MACE-MPA-0 (machine-learned potential) run on Fe3Co3Ni4 (P4mm) finished: elastic constant C44 = 128.8 GPa
LDA run on Y₂Sc₄GaN₇ (R3m) (remark: doubtful: it includes the strain energy of another functional's geometry) finished: enthalpy of formation = -1.91 eV/atom
r2SCAN run on TaS₄ (P4/mcc) finished: calculated band gap = 0.00 eV
SevenNet-0 (machine-learned potential) run on CsSb₂Se₆ (Fd3̄m) finished: K0 = 37 GPa
vdW-DF run on Ag (Fm-3m), at 5 GPa finished: cell volume per atom = 18.1 Å^3/atom [experimental value: Ag (Fm-3m) at ambient pressure: volume 17.05 Å³/atom (293 K, diffraction)]
LDA run on Co₃Au₃Sn₂ (R3̄m) finished: N(E) within ~0.2 eV of EF = 1.010 states/eV per atom, spin polarization near the Fermi level = -52.73 %, largest on-site spin moment = 1.523 μB
LDA run on fluorite-type LuH2 (Fm-3m) finished: enthalpy of formation = -0.85 eV/atom [experimental value: formation enthalpy -49.5 kcal/mol, or -0.716 eV/atom (from dissociation pressures)]
PBEsol run on gallium niobate (Pmc2₁), shear strain of +1.5% between the [100] and [010] directions finished: calculated minimum direct band gap = 2.077 eV
PBEsol run on Pt₂Pd₃RuSi₃ (Pm), uniaxially strained by -2.25% along [100] finished: N(E) within ~0.2 eV of EF = 0.402 states/eV per atom, energy relative to the unstrained structure = 2.863 meV per atom, σ (uniaxial, tension positive) = -2.797 GPa
PBE run on InGaNSb (R3m) (remark: doubtful) finished: mean Fermi velocity ⟨vF⟩ = 3.990 10⁵ m/s
PBE run on Co3Fe (Pm-3m) finished: K0 = 204 GPa
TPSS run on AuIn₂Sn₂Sb (R3m) finished: N(E) within ~0.2 eV of EF = 0.411 states/eV per atom
PBE run on Fe₂Pt₃Pd₃ (P4mm), with the lattice vectors of Fe₂Pt₃Ni₃ finished: total magnetic moment per atom = 0.99 μB per atom
PBE run on PtGe2 (Pnnm), +1% biaxial strain in the (100) plane finished: unit-cell edge length a = 5.768 Å, lattice constant b = 6.344 Å, lattice constant c = 3.009 Å, D_calc = 10.26 g/cm3, average nearest-neighbour interatomic distance = 2.539 Å, shortest Pt nearest-neighbour distance = 2.539 Å [experimental value: PtGe2 (Pnnm): a = 5.779, b = 6.197, c = 2.914 Å (diffraction, on the paper's own axes)]
PET-OMat-S (machine-learned potential) run on Ge₂BiSbTeSe₄ (Cm), -3.6% (100) biaxial strain finished: cell volume per atom = 28.2 Å^3/atom
PBEsol run on lithium hexafluoroarsenate (R3̄), shear strain of +2.25% between the [112̄0] and [11̄00] directions finished: calculated band gap = 5.01 eV
rev-vdW-DF2 run on GePbCSn (P3m1), external pressure of 2 GPa finished: unit-cell edge length a = 3.588 Å, lattice constant c = 15.97 Å, D_calc = 7.655 g/cm3, average nearest-neighbour interatomic distance = 2.439 Å, shortest C nearest-neighbour distance = 2.141 Å, maximum distance from C to its first-shell neighbors = 2.264 Å
HSE06 run on ordered Ge₀.₅Si₀.₅S₂ (I4̄) finished: calculated band gap = 3.55 eV
HSE06 run on ordered CdS₀.₅Se₀.₅ (P6̄m2), ε_biax = +2.4% in the (0001) plane, all other strains zero finished: calculated band gap = 0.51 eV
r2SCAN run on CrNiO3 (R-3) finished: largest on-site spin moment = 2.530 μB
PET-MAD-S 1.6 (machine-learned potential) run on Sn₃HfTi₂O₉ (Cmmm), external pressure of 2 GPa finished: cell volume per atom = 12.8 Å^3/atom
WC run on CoFe (Cmm2) finished: total magnetic moment per atom = 2.14 μB per atom [experimental value: CoFe (CuZn type, Pm-3m): saturation moment per atom 2.35 μB (0 K, ordered state)]
HSE06 run on ordered Sn₀.₃₇₅Si₀.₆₂₅ (P4̄3m) finished: calculated minimum direct band gap = 1.143 eV
PBE run on ordered Hg₀.₅Mg₀.₅Te (P6₃mc) finished: elastic constant C33 = 54.73 GPa, elastic constant C44 = 10.15 GPa, VRH Poisson's ratio = 0.339, vL (polycrystal) = 2.994 km s⁻¹, polycrystalline transverse sound velocity = 1.478 km s⁻¹, Debye characteristic temperature from elastic data = 150.1 K
PBE run on cadmium(II) bromide, atomically thin sheet, in-plane strain: -0.75%, biaxial finished: minimum optical phonon frequency ω_min at the Γ point (imaginary modes negative) = 68.20 cm⁻¹
PET-OMat-S (machine-learned potential) run on SnBi₂Te₄, atomically thin sheet (remark: without LO-TO splitting) finished: highest Γ-point phonon frequency = 138 cm⁻¹
PBE+D4 run on Bi₂Ga₂SeTe₂S₃, atomically thin sheet (remark: doubtful) finished: EA = 4.81 eV
PW91 run on In2AlSbAs2 (P3m1) (remark: doubtful: it includes the strain energy of another functional's geometry) finished: enthalpy of formation = -0.23 eV/atom
PBE run on ordered In₀.₇₅Ga₀.₂₅Sb (Pmm2) finished: minimum optical phonon frequency ω_min at the Γ point (imaginary modes negative) = -116.8 cm⁻¹
HSE06 run on Cd₄SSeTe₂ (Pm), uniaxially strained by +0.5% along [010] finished: calculated minimum direct band gap = 0.680 eV
r2SCAN run on ThPdSn (F4̄3m) (remark: without LO-TO splitting) finished: highest Γ-point phonon frequency = 137 cm⁻¹
PBEsol run on orthorhombic perovskite calcium ruthenium trioxide, uniaxially strained by +0.8% along [100] finished: cell volume per atom = 11.1 Å^3/atom [experimental value: unstrained CaRuO3 (Pnma): volume 11.29 Å³/atom (diffraction)]